Simulation summary

| Crystal | Symmetry | Case | Theory | Remark | Result | lab value |
|---|---|---|---|---|---|---|
| orthorhombic CoLaP2Pd | Cmme | Pd-site Pt, 1 in 6 | DFT (r2SCAN) | - | unit-cell parameter a 5.874 Å; lattice constant b 5.893 Å; lattice parameter c 9.394 Å; ⟨d⟩ from the doped site to its 4 NNs 2.526 Å; relative change in volume per atom -0.029 % | - |
| Sn4Si4CGe7 | P1 | Ga substituting for Si (site 4 of 4), 1 in 8 | DFT (r2SCAN) | - | unit-cell parameter a 3.965 Å; lattice constant b 7.022 Å; lattice parameter c 13.90 Å; average nearest-neighbor distance at the doped site 2.060 Å; relative change in volume per atom 0.354 % | - |
| Cu2CdGeSSe3 | P1 | Hg substituting for Cd, 1 in 5 | DFT (r2SCAN) | - | unit-cell parameter a 5.706 Å; lattice constant b 5.706 Å; lattice parameter c 6.762 Å; ⟨d⟩ from the doped site to its 4 NNs 2.655 Å; relative change in volume per atom 0.146 % | - |
| purple gold (Al2Au) | - | - | DFT (r2SCAN) | - | unit-cell parameter a 6.011 Å | a = 5.99 Å (C1 (fluorite or antifluorite type)) |
| orthorhombic CrCuO2 | Cmcm | Cu-site Pb, 1 in 8 | DFT (PBEsol) | - | unit-cell parameter a 2.944 Å; lattice constant b 4.891 Å; lattice parameter c 11.87 Å; ⟨d⟩ from the doped site to its 2 NNs 2.235 Å; relative change in volume per atom 2.079 % | - |
| tetragonal Ba2MnO6W | I4/mmm | O-site S, 1 in 18 | DFT (PBEsol) | not the ground state | unit-cell parameter a 5.913 Å; lattice parameter c 8.095 Å; ⟨d⟩ from the doped site to its 2 NNs 2.349 Å; relative change in volume per atom 5.556 % | - |
| triclinic Cu3S8Ta2Tl3 | P1 | - | hybrid DFT (HSE06) | - | unit-cell parameter a 5.609 Å; lattice constant b 7.652 Å; lattice parameter c 10.57 Å | - |
| tetragonal Mo6NbV | P4/mmm | Mo-site W (site 2 of 3), 1 in 24 | DFT (r2SCAN) | - | unit-cell parameter a 4.450 Å; lattice parameter c 6.297 Å; ⟨d⟩ from the doped site to its 8 NNs 2.744 Å; relative change in volume per atom 0.045 % | - |
| SrCu2GeS4 | P3221 | - | DFT (r2SCAN) | - | unit-cell parameter a 6.139 Å; lattice parameter c 15.21 Å | - |
| monoclinic PTeY | P21/m | - | DFT (PBEsol) | - | unit-cell parameter a 4.030 Å; lattice constant b 3.888 Å; lattice parameter c 8.839 Å; crystallographic density D_x 5.942 g/cm^3; average nearest-neighbor distance ⟨d_NN⟩ 2.741 Å; mean nearest-neighbour (NN) distance of tellurium for a coordination number of 5 3.094 Å | - |
| tetragonal Ag2BGaO4 | I-4 | Ag-site Ni (site 2 of 2), 25% Ni | DFT (r2SCAN) | - | unit-cell parameter a 4.711 Å; lattice parameter c 7.867 Å; ⟨d⟩ from the doped site to its 4 NNs 2.239 Å; relative change in volume per atom -2.912 % | - |
| ZrTiTe4 | P2/m | - | r2SCAN+rVV10 | - | unit-cell parameter a 6.642 Å; lattice constant b 3.892 Å; lattice parameter c 6.750 Å | c = 6.55 Å (X-ray diffraction, on the paper's own axes) |